Simulation summary

formula & symmetry & case & functional & remark & volume [Å³ per atom] & observed \\
\hline
Hf1 Lu2 O5 & C2/c, monoclinic & - & r2SCAN & - & 13.6 & - \\
Cs1 H3 Na2 & Immm, orthorhombic & - & r2SCAN+D3(BJ) & - & 19.1 & - \\
Co1 Si1 Ti1 & P-62m, hexagonal & uniaxially strained by -1.2% along [11-20] & PET-MAD-S 1.6 (machine-learned potential) & - & 12.7 & - \\
Ti2CuIn & P4/mmm & - & HSE06 & - & 16.8 & - \\
CrW2Ni9 & P-3m1 & - & r2SCAN & - & 11.6 & - \\
Cd3 S2 Te4 Zn3 & Cm, monoclinic & +1% equibiaxial strain in (001) & PET-OMAD-S (machine-learned potential) & - & 28.2 & - \\
Cs2SCl4Br2 & I4/mmm & - & PET-OMat-S+D3(BJ) (machine-learned potential) & - & 31.1 & - \\
SrGa2O4 & P21 & - & PBEsol & - & 14.3 & SrGa2O4 (P21/c): volume 14.42 Å³/atom (diffraction) \\
TlNbO4 & P2/c & - & r2SCAN+D3(BJ) & - & 12.7 & - \\
Mo4 Nb3 Ta1 & P4/mmm, tetragonal & - & LDA & - & 16.0 & - \\
Al1 In5 N3 P3 & P3m1, trigonal & - & PBEsol & - & 19.2 & - \\
As1 Bi3 Y4 & Cmmm, orthorhombic & - & r2SCAN & - & 29.8 & - \\
N2 Sc1 Y1 & C2/m, monoclinic & - & HISS & - & 12.9 & - \\
CsKAgSb & P21/m & -1.2% biaxial strain in the (001) plane & BEEF-vdW & - & 40.3 & - \\
Al1 Ga1 Zn2 & C2/m, monoclinic & under 8 GPa pressure & HISS & - & 14.6 & - \\
F6 K1 Li1 Zr1 & P312, trigonal & - & SCAN+rVV10 & - & 15.4 & - \\
MgZnTe2 & P-4m2 & 3 + 3 superlattice & PBEsol & - & 30.5 & - \\
Al1 Mo1 Ni6 & P4/mmm, tetragonal & - & HISS & - & 11.0 & - \\
H6 Li2 Pt1 & Fm-3m, cubic & +3.6% equibiaxial strain in (001) & PBEsol & - & 8.4 & - \\
GaAl5P3As3 & P3m1 & - & PET-OMAD-S (machine-learned potential) & - & 21.6 & - \\
Cd1 Hg2 S1 Te3 Zn1 & Cm, monoclinic & - & r2SCAN & - & 31.1 & - \\
In1 Sb1 Se2 Te1 & Cm, monoclinic & - & rVV10 & - & 29.4 & - \\
Hg1 Te5 Zn4 & Imm2, orthorhombic & - & r2SCAN & - & 29.8 & - \\
Ca1 Li1 Sr1 & P4/nmm, tetragonal & - & PET-MAD-S 1.6 (machine-learned potential) & - & 40.5 & - \\
chalcopyrite CuGaS2 & - & - & LDA & - & 17.7 & volume 18.72 Å³/atom (diffraction) \\
Cr1 Fe2 Ti1 & P4/mmm, tetragonal & - & r2SCAN & doubtful & 12.8 & - \\
Bi1 Ca3 H3 Sb2 Zn3 & R3, rhombohedral & - & PBEsol+D3 & - & 19.0 & - \\
chalcopyrite ZnGeN2 & - & +1% equibiaxial strain in (001) & N12 & - & 11.3 & unstrained ZnGeN2 (Pna21): volume 11.40 Å³/atom (diffraction) \\
coloradoite (HgTe) & - & - & SOGGA & - & 34.1 & volume 33.85 Å³/atom (diffraction) \\
β-WB & - & - & TM & - & 10.3 & WB (I41/amd): volume 10.27 Å³/atom (diffraction) \\
Na3 Se4 Ta1 & I-42m, tetragonal & - & MS-PBEl & - & 33.3 & - \\
Mg1 O2 Zn1 & P4/mmm, tetragonal & uniaxially strained by +1% along [110] & LDA & - & 9.3 & - \\